Simulation summary

| Formula | Symmetry | Case | Method | Remark | Result | experimental value |
|---|---|---|---|---|---|---|
| CrNiN₂ (chromium nickel nitride) | I4̄2d | - | GGA-PBEsol | doubtful | net moment 0.02 μB/atom | - |
| tetragonal V₂ZnO₄ | - | - | SOGGA | not the ground state | density of states within about 0.4 eV of the Fermi level 0.651 states/eV per atom; spin polarisation near the Fermi level 76.77 %; largest spin moment on one atom 1.747 μB | ordered moment 0.65 μB (for V, 1.8 K, neutron powder diffraction) |
| InSeS | P2₁/c | substitutional mercury impurity at the indium site, 1 out of 8 | r2SCAN meta-GGA | - | calculated widest gap near the Fermi level 1.265 eV; calculated gap between filled and empty levels 0.000 eV | - |
| tantalum diboride (TaB₂) | I4₁/amd | (100)-oriented surface, t_film = 7.9 Å | r2SCAN+rVV10 | - | surface energy 2.83 J/m2 | - |
| wurtzite magnesium monosulfide(112̄0) | - | t_film = 10.1 Å | HSE06 hybrid DFT | - | mean distance to the nearest neighbour 2.397 Å; distance between the film's outermost nuclei 8.230 Å; shortest distance between two atoms 2.353 Å | - |
| GeSbSe | C2/m | 2D sheet, 1L nanosheet | DFT-LDA | - | calculated smallest direct gap 0.643 eV | - |
| CsCl-type neptunium monoarsenide | - | - | GGA-PBEsol | - | elastic constant C44 24.52 GPa; largest spin moment on one atom 3.502 μB; Poisson's ratio (Hill average) 0.374; longitudinal speed of sound in a polycrystal 3.367 km/s; transverse speed of sound in a polycrystal 1.509 km/s; elastic Debye temperature 185.6 K | NpAs (NaCl type, Fm-3m): ordered moment 2.5 μB (for Np) |
| AgCuCdGeSe4 | C2 | - | vdW-DF-cx | - | calculated band gap 0.00 eV | - |
| Ag6InSn | P-6m2 | Ga substituting for Sn, 1 in 6 | r2SCAN+SOC | - | density of states within about 0.4 eV of the Fermi level 0.279 states/eV per atom | - |
| CdHg2S3 | C2 | Zn substituting for Hg, 1 in 8 | r2SCAN+D4 | doubtful: it includes the strain energy of another functional's geometry | substitution energy -0.85 eV | - |
| Ru5Ni2 | R-3m | (11-20) surface, 5.3 Å film | GGA-PBEsol | - | work function 4.64 eV | - |
| Sr4SnO6 | R-3c | neutral Sr interstitial, 44-atom cell, from the pure elements | r2SCAN meta-GGA | doubtful | defect formation energy 4.06 eV | - |
| Sr₂Sc₂Bi₂S (strontium scandium bismuth sulfide) | I4/mmm | (100)-oriented surface, t_film = 7.3 Å | HISS | - | density of states within about 0.2 eV of the Fermi level 0.440 states/eV per atom | - |
| Sc-Ru-In compound Sc₃Ru₂In₃ | P6̄2m | substitutional gallium impurity at the indium site, 1 out of 9 | HSE06 hybrid DFT | - | substitution energy -0.12 eV | - |
| Sc₆SbAs₃S₂ | P1̄ | - | r2SCAN+SOC | - | density of states within about 0.4 eV of the Fermi level 0.326 states/eV per atom | - |
| Al₃InP₂Sb₂ | Cmm2 | neutral antimony on the indium site, 32-atom host supercell, chemical potentials taken from the elemental phases | mBEEF | doubtful: it includes the strain energy of another functional's geometry | defect formation energy 1.61 eV | - |
| Nb-Au compound NbAu₂ | P6/mmm | substitutional molybdenum impurity at the niobium site, 1 out of 9 | r2SCAN+SOC | - | density of states within about 0.4 eV of the Fermi level 0.422 states/eV per atom | - |
| Ga₃In₃NP₄As | P1 | - | r2SCAN meta-GGA | - | hole mass (harmonic mean over directions) 0.255 m_e; energy of mixing from In6NP4As and Ga6NP4As in the R3 structure -12.82 meV/atom | - |
| RhCo4 | R-3m | (10-11) surface, 8.8 Å film | DFT-LDA | - | calculated band gap 0.00 eV | - |
| YB4 | P4/mbm | Mo substituting for Y, 1 in 8 | r2SCAN meta-GGA | - | density of states within about 0.4 eV of the Fermi level 0.151 states/eV per atom | - |
| Ti-Pt-In-Bi compound Ti₂Pt₂InBi | I4̄2d | (110)-oriented surface, t_film = 6.6 Å | HISS | - | work function 4.26 eV | - |
| wurtzite-derived β-copper(I) gallium oxide | - | substitutional lead impurity at the gallium site, 1 out of 8 | DFT-LDA | - | calculated widest gap near the Fermi level 0.597 eV; calculated gap between filled and empty levels 0.000 eV | undoped CuGaO2 (Pna21): band gap 1.47 eV (powder, diffuse reflectance absorption edge) |
| Sc₈C₂N₃(110) | C2/m | t_film = 16.6 Å | mBEEF | - | work function 3.24 eV | - |
| Zn-In-Ga-Mg compound Zn₄InGaMg₂ | P1̄ | - | PET-OMAD-S (machine-learned potential) | - | volume 17.5 Å³/atom | - |
| HfZrTaS₆ (hafnium zirconium tantalum sulfide) | P312 | neutral hafnium interstitial, 27-atom host supercell, chemical potentials taken from the elemental phases | GGA-PBEsol | doubtful: it includes the strain energy of another functional's geometry | defect formation energy -2.25 eV | - |
| LaCo₄Si (lanthanum cobalt silicide) | Cmmm | - | DFT-LDA | - | net moment 0.47 μB/atom | - |
| Fe-Ga-Al compound Fe₃GaAl₂ | P4/mmm | - | PET-OMat-S (machine-learned potential) | - | elastic constant C44 119.1 GPa; Poisson's ratio (Hill average) 0.312; longitudinal speed of sound in a polycrystal 6.226 km/s; transverse speed of sound in a polycrystal 3.252 km/s; elastic Debye temperature 473.6 K | - |
| ScAsS₃ | Pnma | substitutional bismuth impurity at the arsenic site, 1 out of 8 | r2SCAN+D3(BJ) | - | lattice constant a 9.487 Å; lattice constant b 3.640 Å; lattice constant c 12.86 Å; mean distance from the doped site to its 3 nearest neighbours 2.658 Å; change in volume per atom 0.729 % | - |
| Mg-Ag-Zn compound Mg₅AgZn₂ | Fmmm | - | GGA-PBEsol | - | density of states within about 0.4 eV of the Fermi level 0.325 states/eV per atom | - |
| Ca-Pd-Ni compound CaPdNi₂ | R3̄m | neutral vacant palladium site (6-fold site), simulation box of 36 atoms | r2SCAN meta-GGA | - | density of states within about 0.4 eV of the Fermi level 0.695 states/eV per atom; spin polarisation near the Fermi level -52.89 %; net spin moment of the cell 9.304 μB; largest spin moment on one atom 0.629 μB | - |
| PdPtNi₄B₂ (palladium platinum nickel boride) | Amm2 | - | r2SCAN meta-GGA | - | energy of formation -0.22 eV/atom | - |
| Sr-Zn compound SrZn₁₁ | I4₁/amd | substitutional silver impurity at the zinc site (site 3 of 3), 1 out of 22 | r2SCAN+D4+SOC | - | density of states within about 0.4 eV of the Fermi level 0.194 states/eV per atom | - |